First-principles data

formula	space group	system	method	remark	highest Γ-point phonon frequency [1/cm]	experiment
zinc-blende strontium oxide	#216	-	DFT (PBEsol)	without LO-TO splitting	329	SrO (Fm-3m): highest zone-centre phonon 224.2 cm⁻¹ (TO mode)
MnTi4Hf	#12	-	DFT (PBEsol)	without LO-TO splitting	285	-
InGa4As4Bi	Imm2	-	r2SCAN meta-GGA	without LO-TO splitting	257	-
CaSnSSe	Pmm2	-	PET-OMAD-S (machine-learned potential)	without LO-TO splitting	198	-
Ta4Ti2CN5	#156	-	PET-OMat-S (machine-learned potential)	without LO-TO splitting	637	-
Pt6VTa	#65	ε_biax = +1.6% in the (001) plane	r2SCAN meta-GGA	without LO-TO splitting	190	-
A15 Cr3Ge	-	ε_biax = -1% in the (001) plane	PET-OMAD-S (machine-learned potential)	without LO-TO splitting	342	-
PbSnSi2O8	#10	-	PET-OMAD-S (machine-learned potential)	without LO-TO splitting	865	-
VMgO3	#63	-	DFT (PBEsol)	without LO-TO splitting	980	-
Li3PSe4	I-42m	-	DFT (PBEsol)	without LO-TO splitting	424	-
NiPtCo4	#191	3 GPa	EAM (force field)	without LO-TO splitting	323	-
MoWO6	P4/n	-	DFT (PBEsol)	without LO-TO splitting	1034	-
MgCaS2	#63	-	r2SCAN meta-GGA	without LO-TO splitting	386	-
Cd3SrO4	#221	-	DFT-LDA	without LO-TO splitting	474	-
ordered In0.8Ga0.2As	#44	-3% uniaxial deformation along [100]	DFT (PBEsol)	without LO-TO splitting	247	unstrained In0.8Ga0.2As (alloy, F-43m): highest zone-centre phonon 250 cm⁻¹ (far-infrared reflectivity)
lanthanum fluoride selenide	#129	at the lattice parameters of YSeF	r2SCAN meta-GGA	without LO-TO splitting	364	-
Cd2HgSTe2	I-4m2	-	r2SCAN meta-GGA	without LO-TO splitting	227	-
AuC4N3	Ima2	-	PET-OMat-S+D3(BJ) (machine-learned potential)	without LO-TO splitting	2302	-
ordered HfS0.5Se1.5	#2	-	rVV10	without LO-TO splitting	286	-
Zr3S2Se4	R3	at 0.5 GPa	rVV10	without LO-TO splitting	291	-
Ti3Se2S4	#12	-	r²SCAN+D3(BJ)	without LO-TO splitting	365	-
trichromium silicide	#223	(110) in-plane biaxial strain of -3.6%, no out-of-plane cell relaxation	PET-OMat-S (machine-learned potential)	without LO-TO splitting	499	-
ZnNi3Ag2	#123	-	r2SCAN meta-GGA	without LO-TO splitting	254	-
In3GaAlAs5	Cm	-	DFT (PBEsol)	without LO-TO splitting	339	-